DFT results

Within DFT (r2SCAN), tetragonal Ta5W3 (space group No. 123) (-0.8% [001] uniaxial strain) is found to have a cell length a of 3.258 Å, a unit-cell edge length c of 12.93 Å, a density ρ of 17.63 g/cm³, a mean NN distance of 2.782 Å, a shortest bond length from Ta to its first coordination sphere of 2.770 Å and a maximum distance from Ta to its first-shell neighbors of 3.308 Å.
Within MS-PBEl, orthorhombic BaSrAu3Al4As (space group No. 25) is found to have a ΔHf of -0.67 eV per atom.
C14 TaCo2 (+2.4% isotropic strain within the (10-10) plane) was studied in DFT (r2SCAN), where its mean atomic volume equals 12.7 A^3/atom. Experimentally, unstrained TaCo2 (Fd-3m) has a volume of 12.59 Å³/atom (diffraction).
Within DFT (r2SCAN), trigonal MgLaNi2Ga2 (space group No. 164) is found to have a mean atomic volume of 18.0 A^3/atom.
cubic ScBi (space group No. 221) was studied in rSCAN, where its electronic DOS in a window of about ±0.2 eV centered on the Fermi energy equals 1.296 states/eV per atom.
rhombohedral Cd3Hg2Se5 (space group No. 160) was studied in hybrid DFT (HSE06), where its calculated minimum direct band gap equals 0.583 eV.
MoTi2C (space group Cmcm) was studied in PET-OMat-S (machine-learned potential), where its ΔHf equals -0.29 eV per atom.
monoclinic HfZrI4Cl2 (space group No. 5) (+2% isotropic strain within the (001) plane) was studied in rev-vdW-DF2, where its mean atomic volume equals 35.8 A^3/atom.
Within MN15-L, wolframite-type InNbO4 is found to have a 50th-percentile optical transition energy of 7.889 eV.
orthorhombic CdAlH5 (space group No. 71) was studied in PET-MAD-S 1.6 (machine-learned potential), where its mean atomic volume equals 10.5 A^3/atom.
Cd5S2Se2Te (space group C2/m) was studied in PET-OMAD-S (machine-learned potential), where its lowest optical phonon frequency at Γ (imaginary shown as negative) equals 43.94 cm⁻¹.
trigonal Cd5ZnSSe5 (space group No. 156) (-3% isotropic strain within the (0001) plane) was studied in DFT (r2SCAN), where its electron effective mass equals 0.11 mₑ.
Within DFT (PBEsol), tetragonal AgCuIn2S4 (space group No. 121) (sheared by +1.12% between the [001] and [110] axes) is found to have an optical reflectance for 589 nm light of 25.01 %, an index of refraction n for 589 nm light of 2.755, an extinction coefficient at 589 nm of 0.771, an index of refraction n for 193 nm light of 2.014 and an extinction coefficient at 193 nm of 1.890.
ZnPo (space group Fm-3m) was studied in DFT (r2SCAN), where its mean atomic volume equals 25.8 A^3/atom. In the lab, ZnPo (F-43m) shows a volume of 31.39 Å³/atom (diffraction).
Within DFT-LDA, Ni3Te4 (space group C2/m) is found to have an electronic DOS in a window of about ±0.2 eV centered on the Fermi energy of 0.583 states/eV per atom.
Within hybrid DFT (HSE06), cubic LiZrPdAl (space group No. 215) (remark: doubtful: it includes the strain energy of another functional's geometry) is found to have a ΔHf of -0.60 eV per atom.